Computed values

Within r²SCAN, Ti3Ru2Ir (space group I4/mmm) (I4/mmm ordered phase, 56% dissimilar pairs) is found to have a volume of 14.6 Å3/atom. Ca4Ti3O10 (space group I4/mmm) (10 GPa) was studied in MACE-MPA-0 (machine-learned potential), where its volume equals 11.5 Å3/atom. As measured, NbC (Fm-3m) has a volume of 11.16 Å³/atom (diffraction). Within GGA-PBEsol, rock-salt NbC (space group Fm-3m) is found to have a volume of 11.0 Å3/atom. Within PET-OMAD-S+D3(BJ) (machine-learned potential), In2Ga2BAs5 (space group Imm2) (Imm2 ordered phase, 20% dissimilar pairs) is found to have a volume of 22.1 Å3/atom. Pb2ZnO2Cl2 (space group C2/m) (+3% (001) biaxial strain) was studied in rev-vdW-DF2, where its volume equals 20.7 Å3/atom. Within SevenNet-l3i5 (machine-learned potential), Ru3Rh4Co (space group Amm2) is found to have a volume of 13.7 Å3/atom. Within GGA-PBEsol, C7Si (space group P-4m2) is found to have a volume of 6.7 Å3/atom. In experiments on unstrained Bi2S3 (Pnma), the volume is 25.11 Å³/atom (diffraction). bismuthinite (Bi2S3) (space group Pnma) (-2% uniaxial strain along [001]) was studied in CHGNet 0.3.0+D3(BJ) (machine-learned potential), where its volume equals 23.1 Å3/atom. As measured, NbTe2 (C2/m) has a volume of 26.20 Å³/atom (diffraction). 2H-NbTe2 (space group P63/mmc) was studied in rVV10, where its volume equals 28.4 Å3/atom. Pb2Cd2SnSe5 (space group P1) was studied in GGA-PBEsol, where its volume equals 25.5 Å3/atom. FePd3Pt5 (space group Imm2) (AFM, alternating (001) planes) was studied in r²SCAN, where its volume equals 14.9 Å3/atom. When unstrained NbSe2 (P63/mmc) is measured, the volume is 21.44 Å³/atom (diffraction). 2H-NbSe2 ([11-20] axis strained uniaxially by +2%) was studied in LDA, where its volume equals 21.2 Å3/atom. Cs3Rb3Bi2 (space group P3m1) (+1.6% (0001) biaxial strain) was studied in r²SCAN, where its volume equals 56.7 Å3/atom. Within rVV10, C2N4O4Se3 (space group C2/c) is found to have a volume of 15.9 Å3/atom. Cd2Zn4S2TeSe3 (space group Cm) ([001] axis strained uniaxially by +2%) was studied in Stillinger-Weber (force field), where its volume equals 24.7 Å3/atom. Mg2HfO4 (space group C2/m) was studied in LDA, where its volume equals 12.5 Å3/atom. SrLa2SnO6 (space group R3) (R3 ordered phase, 40% dissimilar pairs) was studied in GGA-PBEsol (remark: doubtful: a label or description may not fit the structure that was computed), where its volume equals 15.3 Å3/atom. In experiments on unstrained Al2Cu (I4/mcm), the volume is 14.96 Å³/atom (diffraction). θ-Al2Cu ([100] axis strained uniaxially by -1.5%) was studied in EAM (force field), where its volume equals 14.6 Å3/atom. Within BEEF-vdW, AlTe (space group Fm-3m) is found to have a volume of 25.6 Å3/atom. Measurements on unstrained ZnAl2O4 (Fd-3m) find a volume of 9.44 Å³/atom (diffraction). Within GGA-PBEsol, ZnAl2O4 spinel (space group Fd-3m) (+1% uniaxial strain along [110]) is found to have a volume of 9.5 Å3/atom. CdHg2ZnTe4 (space group I-4) was studied in vdW-DF-C09, where its volume equals 32.3 Å3/atom. Within SCAN, NiAl3 (space group Pmmm) is found to have a volume of 13.7 Å3/atom. Ta3W2Mo (space group Cmmm) (-1% biaxial strain in the (100) plane) was studied in r²SCAN, where its volume equals 16.7 Å3/atom. When AgAlS2 (P3m1) is measured, the volume is 18.14 Å³/atom (diffraction). AgAlS2 (space group Amm2) was studied in GGA-PBEsol, where its volume equals 20.9 Å3/atom.